First-principles data

Sr2Pd (Pa-3); r2SCAN meta-GGA; E_f -0.43 eV per atom
RbTi3Bi3Te (R-3m); r²SCAN, from the Fermi surface; average plasma frequency 2.39 eV
Zr3O (P-31m); PBEsol, at 300 K with vibrations; PBEsol volume at 300 K including vibrational effects 17.70 Å³/atom [experimental value: Zr3O (R-3c): volume = 17.83 Å³/atom (diffraction)]
bismuth(III) nitride (Fm-3m); r2SCAN meta-GGA; D_calc 11.00 g/cm3; DOS at the Fermi level 0.019 per eV per atom
NaZn3ScS5 (P-3m1); r2SCAN meta-GGA; net magnetic moment μ 0.00 μB/atom
K4MgZnO4 (Pban); G0W0@r²SCAN; lowest direct QP gap from one-shot GW starting from r2SCAN 5.10 eV; difference between the direct and fundamental band gaps (G0W0 from r2SCAN) 0.11 eV
KInBr2 (R-3m); r²SCAN+rVV10 with independent particles and HSE06's gap, where absorption reaches 1 per μm; photon energy at α = 1 × 10⁴ cm⁻¹ 3.54 eV
K3SbSeS3 (R3c); r²SCAN+rVV10; E_f -1.07 eV per atom
cubic thorium oxide; r2SCAN meta-GGA; D_calc 9.98 g/cm3; energy above the lowest-energy combination of other phases -367 meV per atom; cohesive energy E_c 8.07 eV per atom [experimental value: density = 10 g/cm³ (face-centered cubic, 298 K, x-ray), cohesive energy = 8.022 eV per atom (heats of formation)]
ErNb4C5 (R-3m); DFT (PBEsol); bulk modulus B 278 GPa
W2Re2Al11 (P-1); r2SCAN meta-GGA; charge-current spin polarization P_j (majority spin positive) 0.0 %; smallest principal value of the plasma frequency tensor 1.26 eV; highest Drude plasma frequency along any direction 2.61 eV; ρλ product 59.0 10⁻¹⁶ Ω m²; ρ × λ (best axis) 35.6 10⁻¹⁶ Ω m²; product of bulk resistivity and mean free path along the least favourable axis 104.0 10⁻¹⁶ Ω m²
fluorite-type CuAl2 (Fm-3m); linear response in PBEsol; λ 0.26
NaCuS (Pnma); HSE06 hybrid DFT; calculated lowest direct bandgap 2.61 eV
LiScSe2 (I41/amd); r²SCAN+rVV10; total (electronic + ionic) dielectric constant 23.7
LaPt2BeSi (I4mm); r2SCAN meta-GGA; net magnetic moment μ 0.00 μB/atom
Li3Ca4IrN4 (Cmmm); r2SCAN meta-GGA; r2SCAN resistivity of a square wire of width 8 nm at 300 K 3.6 μΩ-cm